DFT results

compound; symmetry; case; lab value; method; remark; result
GeSi5N8; R-3m; -; -; HSE06@PBE; -; theoretical smallest direct gap 3.753 eV
monoclinic As5Ga5InP; Cm; -; -; GGA-PBE; -; energy of formation -0.3 eV per atom
orthorhombic InLa2Ru6Si3; Pmm2; -3% uniaxial strain along [001]; -; MACE-MPA-0 (machine-learned potential); doubtful: it relaxed to a cell whose proportions differ from the given one's by over 8%; "energy relative to the unstrained cell 1.209 meV/atom; uniaxial stress, positive in tension -0.502 GPa"
Ga3Se2S; Cm; -; -; SCAN; -; theoretical band gap 1.4 eV
tetragonal AsBrNi2; P-4m2; -; -; r²SCAN; -; lowest optical phonon at the zone centre (negative if imaginary) 100.1 cm⁻¹
In4AlAsSb4; R3m; -; -; PET-OMAD-S (machine-learned potential); -; bulk modulus 47 GPa
cubic CuO4S; F-43m; -; CuO4S (chalcocyanite, Pnma): density = 3.902 g/cm³ (synthetic, from X-ray cell); GGA-PBE; -; "lattice constant a 7.910 Å; density 2.142 g/cm³; mean distance to the nearest neighbour 1.560 Å"
hexagonal Mo3ReS8; P-6m2; -; -; GFN1-xTB (tight binding); doubtful: it relaxed to a cell whose proportions differ from the given one's by over 8%; volume 18 Å³ per atom
monoclinic Al7InN8; Pm; -; -; GGA-PBEsol; -; volume 11 Å³ per atom
Ag2CuSn; Pmn21; -1.6% biaxial strain in the (100) plane; -; DFT-LDA; -; density of states within about 0.2 eV of the Fermi level 0.249 states/eV per atom
tetragonal Ba2PbSe6Sn; P4/mmm; -; -; GGA-PBEsol; -; energy of formation -0.8 eV per atom
tetragonal C4HfZr3; P4/mmm; +0.5% biaxial strain in the (001) plane; -; GGA-PBEsol; -; volume 13 Å³ per atom
rhombohedral AsPSeTe2; R3m; -; -; PET-OMAD-S+D3(BJ) (machine-learned potential); -; "shear modulus (Hill average) 25.55 GPa; Young's modulus (Hill average) 66.48 GPa; elastic constant C11 98.76 GPa; elastic constant C12 35.46 GPa; elastic constant C13 42.94 GPa; elastic constant C33 67.06 GPa"
cubic AuNi3; Fm-3m; -; Ni0.75Au0.25 (alloy, Fm-3m): saturation moment per atom = 0.32 μB (quenched solid solution, from saturation magnetisation extrapolated to 0 K); PW91; -; net moment 0.4 μB per atom
coesite (O2Si); -; -; O2Si (P42/mnm): optical gap = 8.75 eV (single crystal, 290 K, optical absorption threshold); HSE06@PBE; -; theoretical smallest direct gap 7.686 eV
orthorhombic GeHf2O6; C222; -; -; vdW-DF-C09; -; volume 22 Å³ per atom